First-principles data

Within r²SCAN, Co7Ge (Cmmm) is found to have a ΔH$_{f}$ of 0.00 eV/atom.

Within r2SCAN+U, Mn$_{2}$Si$_{2}$O$_{7}$ (Cm, no. 8) is found to have a ΔH$_{f}$ of -2.57 eV/atom.

Within r²SCAN, IrFe$_{4}$P (P$\bar{3}$m1, no. 164) is found to have a ΔH$_{f}$ of -0.11 eV/atom.

Mn$_{2}$Bi$_{2}$O$_{7}$ (Fd$\bar{3}$m, no. 227) was studied in r2SCAN+U, where its ΔH$_{f}$ equals -1.60 eV/atom.

tetragonal calcium manganite was studied in r²SCAN, where its ΔH$_{f}$ equals -2.61 eV/atom. When CaMnO3 (Pnma) is measured, the formation enthalpy is -1238 kJ/mol (powder).

K3TmO3 (No. 12) was studied in r²SCAN, where its ΔH$_{f}$ equals -2.18 eV/atom.

Fe5O6 (P-1) was studied in r2SCAN+U, where its ΔH$_{f}$ equals -1.51 eV/atom.

Within r²SCAN, ZnKAs (P$\bar{6}$m2, no. 187) is found to have a ΔH$_{f}$ of -0.60 eV/atom.

Within r2SCAN+rVV10, YbSO$_{4}$ (Cmcm, no. 63) is found to have a ΔH$_{f}$ of -2.36 eV/atom.

Within r²SCAN, Cr2MoO6 (P42/mnm) is found to have a ΔH$_{f}$ of -2.27 eV/atom.

BeCu$_{2}$SiSe$_{4}$ (Pc, no. 7) was studied in r²SCAN, where its ΔH$_{f}$ equals -0.51 eV/atom.

Within r²SCAN, CuLi$_{4}$TeO$_{6}$ (C2/m, no. 12) is found to have a ΔH$_{f}$ of -1.72 eV/atom.

Within r²SCAN, Rb2TiSiO5 (C2/m) is found to have a ΔH$_{f}$ of -2.78 eV/atom.

Pt$_{6}$YbRb$_{2}$ (R$\bar{3}$m, no. 166) was studied in r²SCAN, where its ΔH$_{f}$ equals -0.31 eV/atom.

Within r2SCAN0, Al$_{2}$CsF$_{7}$ (P2/m, no. 10) is found to have a ΔH$_{f}$ of -3.81 eV/atom.

Within r²SCAN, LiZrIrPb (F-43m) is found to have a ΔH$_{f}$ of -0.60 eV/atom.

Within r²SCAN, U2Ni2Bi (P4/mbm) is found to have a ΔH$_{f}$ of -0.18 eV/atom.

germanium phosphide (Fm$\bar{3}$m, no. 225) was studied in r2SCAN+D4, where its ΔH$_{f}$ equals 0.13 eV/atom. Experimentally, GeP (C2/m) has a formation enthalpy of -21 kJ/mol (298.15 K).

Within r²SCAN, MoUC$_{2}$ (Pnma, no. 62) is found to have a ΔH$_{f}$ of -0.38 eV/atom.

Within r2SCAN+U+rVV10, NiTlCl$_{3}$ (Pnma, no. 62) is found to have a ΔH$_{f}$ of -1.09 eV/atom.

Fe3NiAs2 (P4mm) was studied in r²SCAN, where its ΔH$_{f}$ equals -0.07 eV/atom.

Within r²SCAN, Cs2CaSn4 (C2/c) is found to have a ΔH$_{f}$ of -0.42 eV/atom.

Within r²SCAN, Mn2RhBe3 (P63/mmc) is found to have a ΔH$_{f}$ of -0.35 eV/atom.

Ni5Be4P (R-3m) was studied in r²SCAN, where its ΔH$_{f}$ equals -0.42 eV/atom.